| Compound | Symmetry | System | Method | Remark | Result | expt. |
|---|---|---|---|---|---|---|
| AsF8MgO2V | Cm | - | optB88-vdW | doubtful: it includes the strain energy of another functional's geometry | E_form -2.6 eV/atom | - |
| Lu2Mn3NiSn4 | C222 | - | r2SCAN | doubtful; without LO-TO splitting | top zone-centre optical mode 244 cm^-1 | - |
| CuNbO3 | C2/m | under biaxial strain of +1.5% in the (100) plane | HSE06 | - | volume per atom 14 Å3/atom | unstrained CuNbO3 (C2/m): volume 13.54 Å³/atom (diffraction) |
| Cd4HgSSe4 | R3m | +0.8% biaxial strain in the (0001) plane | PBEsol | - | volume per atom 28 Å3/atom | - |
| O8SiSn3 | Immm | - | PET-OMAD-S (machine-learned potential) | - | bulk modulus B 199 GPa | - |
| NiPt2Au9 | C2/m | - | PET-OMat-S (machine-learned potential) | - | volume per atom 17 Å3/atom | - |
| Pt2Ta | Immm | external pressure of 12 GPa | HSE06 | - | calculated electronic band gap 0.0 eV | - |
| CaCuP | P6_3/mmc | - | PET-OMat-S (machine-learned potential) | without LO-TO splitting | top zone-centre optical mode 286 cm^-1 | - |